Computed values

Measurements on CaGaGeH (P3m1) find a volume of 17.90 Å³/atom (diffraction).
Q: What does PBE+D3 give for CaGaGeH (P3m1)?
A: The V/N is 17.5 Å³/atom.

Task: estimate the PET-OMAD-S (machine-learned potential) result for ScGaN2 (P4/mmm).
Answer: V/N 10.4 Å³/atom

Q: What does GFN1-xTB (tight binding) give for ordered In₀.₅Ga₀.₅P (Pmn2₁) (+2% uniaxial deformation along [100])?
A: The V/N is 24.2 Å³/atom.

Task: estimate the SevenNet-0 (machine-learned potential) result for ScBa₂TaO₆ (P4/mmm) (P4/mmm ordering, 33% unlike pairs).
Answer: V/N 14.4 Å³/atom

Task: estimate the r²SCAN result for Co7AuIn4 (P2/m).
Answer: V/N 14.4 Å³/atom

In experiments on Gd3CoNi (C2/m), the volume is 23.03 Å³/atom (296 K, diffraction).
Task: estimate the PBE+U result for Gd₃CoNi (C2/m).
Answer: V/N 23.2 Å³/atom

Task: estimate the GGA-PBE result for PbZnSeTe (R3m).
Answer: V/N 34.9 Å³/atom

Q: What does GGA-PBE give for SrLuAl4Ge4 (P2/m) (+1.6% biaxial strain in the (001) plane)?
A: The V/N is 22.4 Å³/atom.

Q: What does r²SCAN give for In₆Ga₂Te₇S (Amm2) (at 1 GPa)?
A: The V/N is 30.1 Å³/atom.

Q: What does PBE+D3(BJ) give for ordered SnS₀.₅Se₁.₅ (P3̄m1) (P3̄m1 ordering, 25% unlike pairs)?
A: The V/N is 24.7 Å³/atom.

Task: estimate the PET-OMat-S (machine-learned potential) result for Cd4S3Se (P3m1) (-1.5% biaxial strain in the (0001) plane).
Answer: V/N 26.6 Å³/atom

Q: What does GGA-PBEsol give for PbTi2SnO6 (P4mm) (-0.75% biaxial strain in the (110) plane)?
A: The V/N is 12.8 Å³/atom.

Q: What does MACE-MPA-0 (machine-learned potential) give for GeSb2S4 (I-4m2)?
A: The V/N is 23.4 Å³/atom.

Q: What does CHGNet 0.3.0 (machine-learned potential) give for Ti₅NbN₆ (C2/m) (biaxially strained by +1.5% in the (001) plane)?
A: The V/N is 10.0 Å³/atom.

Measurements on unstrained Si3N4 (P63/m) find a volume of 10.39 Å³/atom (150 K, diffraction).
Q: What does GGA-PBEsol give for β-Si₃N₄ (biaxially strained by +1.2% in the (0001) plane)?
A: The V/N is 10.7 Å³/atom.

Q: What does PBEsol+D3(BJ) give for InAlPAs (R3m)?
A: The V/N is 23.4 Å³/atom.

Q: What does r2SCAN+SOC give for Hf3SnO8 (I-42m)?
A: The V/N is 11.2 Å³/atom.

As measured, CuCl (P63mc) has a volume of 21.25 Å³/atom (diffraction).
Q: What does PET-MAD-S 1.6+D3(BJ) (machine-learned potential) give for wurtzite CuCl (P6₃mc)?
A: The V/N is 18.8 Å³/atom.

Q: What does GGA-PBE give for Pb2HfTiO6 (P4mm) (+1% biaxial strain in the (001) plane)?
A: The V/N is 13.9 Å³/atom.

Task: estimate the PET-MAD-S 1.6 (machine-learned potential) result for ordered In₀.₇₅Al₀.₂₅N (Pm).
Answer: V/N 14.1 Å³/atom

In experiments on In6Se7 (P21) at ambient pressure, the volume is 25.55 Å³/atom (diffraction).
Task: estimate the GGA-PBEsol result for In6Se7 (P21/m) (at 0.5 GPa).
Answer: V/N 25.0 Å³/atom

Q: What does MACE-MPA-0 (machine-learned potential) give for VSnS₄ (Cmmm) (at 3 GPa)?
A: The V/N is 20.0 Å³/atom.

Task: estimate the GGA-PBE result for Sr2PbTi3O9 (P4/mmm) (at 4 GPa).
Answer: V/N 12.1 Å³/atom

Q: What does GGA-PBEsol give for Co3PdCu2 (P3m1)?
A: The V/N is 11.6 Å³/atom.